First-principles data

Formula; Space group; Case; Method; Result; expt.
SnLa3O6; R-3; aluminum substituting for tin; the study of a defect (r²SCAN, against HSE06's band edges); defect's formation energy in mid-gap, under the growth that favours it 0.42 eV; -
AlGaN2(10-10) surface; P3m1; -; r²SCAN+rVV10; "semilocal electron affinity 2.57 eV; semilocal ionisation energy 6.12 eV"; -
B2C18O4F12; P21/c; -; r²SCAN+rVV10; volume 11 Å³/atom; volume = 11.63 Å³/atom (291 K, diffraction)
Ba2Sr(AsO4)2; R-3m; -; r2SCAN meta-GGA; "density 5.35 g/cm³; energy above competing phases 9 meV/atom; cohesive energy 5.15 eV/atom"; -